First-principles data

IrFe8 (No. 139), (1 1 0) face, 12.1 Å thick
functional: N12
net magnetization: 2.35 μB per atom

NiMnSe2S2 (No. 8)
functional: GAM
net magnetization: 0.47 μB per atom

Bi3CoMn2S6 (No. 12)
functional: optB86b-vdW
net magnetization: 0.33 μB per atom

Ni3Co3ZrSi6 (No. 35)
functional: DFT-PBEsol
net magnetization: 0.03 μB per atom

Ni2FeMgC (No. 123)
functional: WC
net magnetization: 0.03 μB per atom

YNpH4 (P4/mmm)
functional: r2SCAN+SOC
net magnetization: 0.64 μB per atom

Ni5Al (Pmmn)
functional: TM
net magnetization: 0.25 μB per atom

Ni2PdPt2Fe2 (No. 12), (1 0 0) face, 8.1 Å thick
functional: DFT-r2SCAN
net magnetization: 1.31 μB per atom

CrLaF6 (No. 225), (0 0 1) face, 12.6 Å thick
functional: PBEsol+U
net magnetization: 0.38 μB per atom

InAg2Dy (No. 225)
functional: DFT-PBEsol
net magnetization: 1.19 μB per atom

MoFePtNi, (100) film, about 7 Å thick, with Ru for the outermost Fe
functional: optPBE-vdW
remark: doubtful
net magnetization: 0.22 μB per atom

hexagonal HoH3O3
functional: DFT-PBEsol
net magnetization: 0.57 μB per atom
experiment: saturation moment per atom 1.086 μB (single crystal, along c, saturation magnetization in fields up to 14 kG)